When a neutral Sn vacancy in Cs2SnSb2 (space group C2/c) (30-atom cell) is calculated with HSE06, the theoretical widest gap near the Fermi level is 0.815 eV and the theoretical gap between filled and empty levels is 0.815 eV. We ran r²SCAN on Al₄BaLa₂O₁₂Sr (space group I4/mmm) and found that its theoretical band gap is 0.00 eV. When the (11-20) surface of BaSrBiAt (space group R3m) (7.5 Å film) is calculated with HSE06, the theoretical smallest direct gap is 0.856 eV. We ran PET-OMAD-S (machine-learned potential) on the (110) surface of B2NP (space group Pmc21) (10.0 Å film) and found that its surface energy is 0.61 J/m². When a 2D slab of MoS₄Te₄W₃ is calculated with r2SCAN+D3(BJ), the ionization potential is 5.22 eV. When the (1 0 0) MoSiTa surface (space group Pnma) (13.6 Å film) is calculated with r²SCAN, the mean distance to the nearest neighbour is 2.505 Å, the distance between the film's outermost nuclei is 12.36 Å and the shortest distance between two atoms is 2.364 Å. We ran PBEsol on the neutral Mg vacancy (site 5 of 5) in Mg₁₅Sb (space group P6̄m2) (48-atom cell, Sb-rich) and found that its defect formation energy is 0.74 eV. When BaGeMg (space group P2₁3) is calculated with PBEsol, the volume is 31.0 Å³ per atom. Experiment gives BaGeMg (P4/nmm) a volume of 28.42 Å³/atom (diffraction). We ran r²SCAN on the neutral Se vacancy (site 4 of 4) in Mg₂Pb₅Se₇ (space group P1̄) (28-atom cell, from the pure elements) and found that its defect formation energy is 2.83 eV. When NbV₄W₅ (space group P4/mmm) is calculated with vdW-DF2, the density of states within about 0.2 eV of the Fermi level is 0.770 states/eV per atom. When a (11-20) film of Sc4PdZnGa2 (about 9 Å thick ({110} on the underlying cubic axes), with Sn for the outermost Ga) is calculated with HSE06 (remark: doubtful: this k-mesh is coarse for a metal), the work function is 4.11 eV. We ran EAM (force field) on MgTi₂Zr₃ (space group P4/mmm) and found that its elastic constant C44 is 54.27 GPa, its Poisson's ratio (Hill average) is 0.353, its longitudinal speed of sound in a polycrystal is 5.314 km/s, its transverse speed of sound in a polycrystal is 2.536 km/s and its elastic Debye temperature is 308.5 K.